In experiments on CoPt (P4/mmm), the volume is 13.34 Å³/atom (diffraction). When L10 CoPt (P4/mmm) is calculated with MACE-MPA-0 (machine-learned potential), the volume per atom is 13.5 Å³ per atom.
Experiment gives unstrained TlSbF4 (P21/c) a volume of 18.04 Å³/atom (diffraction). When TlSbF4 (C2) (ε_biax = +2% in the (001) plane) is calculated with MACE-MPA-0 (machine-learned potential), the volume per atom is 24.0 Å³ per atom.
We ran DFT-LDA on Rb2AgRhH6 (P-3m1) (ε_biax = -1.5% in the (0001) plane) and found that its volume per atom is 14.6 Å³ per atom.
We ran r2SCAN+SOC on Hg2Zn3SSe4 (R3m) and found that its volume per atom is 24.5 Å³ per atom.
Experimentally, unstrained ZnS (4-layer polytype, P63mc) has a volume of 19.81 Å³/atom (diffraction). When 4H-ZnS (uniaxially strained by +1.2% along [11-20]) is calculated with PET-OMat-S (machine-learned potential), the volume per atom is 20.3 Å³ per atom.
We ran SCAN on SrMgAl4 (P6/mmm) (uniaxially strained by -2% along [11-20]) and found that its volume per atom is 22.1 Å³ per atom.
We ran DFT-LDA on Pb3Si5 (Cm) and found that its volume per atom is 25.2 Å³ per atom.
When Ga2AlPAs2 (P3m1) (ε_biax = -0.75% in the (0001) plane) is calculated with PET-OMat-S (machine-learned potential), the volume per atom is 22.5 Å³ per atom.
When RhPdCuAl (F-43m) is calculated with vdW-DF-cx, the volume per atom is 13.2 Å³ per atom.
We ran DFT-LDA on WAl3 (P4/mmm) and found that its volume per atom is 15.2 Å³ per atom.
We ran AM05 on Tl4As3Bi (Amm2) and found that its volume per atom is 33.1 Å³ per atom.
When InGaPAs (Pmm2) (uniaxially strained by -3.6% along [001]) is calculated with vdW-DF-C09, the volume per atom is 24.4 Å³ per atom.
We ran HSE on La6AsP3Se2 (C2) (ε_biax = +0.8% in the (100) plane) and found that its volume per atom is 28.3 Å³ per atom.
Experiment gives unstrained VSi2 (P6422) a volume of 12.82 Å³/atom (diffraction). We ran GGA-PBEsol on C40 VSi2 (P6222) (uniaxially strained by -1.2% along [11-20]) and found that its volume per atom is 12.3 Å³ per atom.
We ran PET-OMAD-S (machine-learned potential) on TaZr3Mo3Al (R3) and found that its volume per atom is 17.8 Å³ per atom.
When N4S5 (P21) is calculated with r2SCAN+D3(BJ)-ATM, the volume per atom is 19.7 Å³ per atom.
Experimentally, CaCO3 (R-3c) at ambient pressure has a volume of 12.27 Å³/atom (diffraction). When calcite CaCO3 (pressurized to 8 GPa) is calculated with DFT-LDA, the volume per atom is 10.7 Å³ per atom.
When RePd8 (I4/mmm) is calculated with GGA-PBEsol, the volume per atom is 14.5 Å³ per atom.
When SrAu2GaSn (Imm2) is calculated with r2SCAN+rVV10, the volume per atom is 22.7 Å³ per atom.
We ran DFT-LDA on In2Al4N3As3 (P3m1) and found that its volume per atom is 17.4 Å³ per atom.
When KRbSnCl6 (P3m1) is calculated with r2SCAN+rVV10, the volume per atom is 27.3 Å³ per atom.
When GaB4As4Sb (Imm2) is calculated with optPBE-vdW, the volume per atom is 16.8 Å³ per atom.
When Cd6Te5Se (P31m) is calculated with HSE, the volume per atom is 34.2 Å³ per atom.
When VIr2Rh (P4/mmm) is calculated with PET-OMAD-S (machine-learned potential), the volume per atom is 13.5 Å³ per atom.
We ran MACE-MPA-0 (machine-learned potential) on La6AsP3 (Cm) and found that its volume per atom is 32.5 Å³ per atom.
We ran vdW-DF2 on LaAuGa3 (I4mm) and found that its volume per atom is 23.8 Å³ per atom.
We ran GGA-PBEsol on CrMn2Ni (Fm-3m) (ε_biax = +3.6% in the (001) plane) (remark: doubtful) and found that its volume per atom is 11.6 Å³ per atom.
When NaSr2LaSe4 (P2/m) (ε_biax = -1% in the (001) plane) is calculated with MS1, the volume per atom is 29.5 Å³ per atom.
When ScAlN2 (P4/mmm) (pressurized to 6 GPa) is calculated with GGA-PBEsol, the volume per atom is 9.7 Å³ per atom.
We ran r²SCAN on Zn2SnSe3S (Cm) and found that its volume per atom is 25.0 Å³ per atom.
When BaCa4Cd (P4/mmm) (ε_biax = -1.5% in the (001) plane) is calculated with r²SCAN, the volume per atom is 40.7 Å³ per atom.
We ran rigid-ion Morse (force field) on Mg3ZnO4 (P-6m2) (uniaxially strained by +1% along [11-20]) and found that its volume per atom is 11.2 Å³ per atom.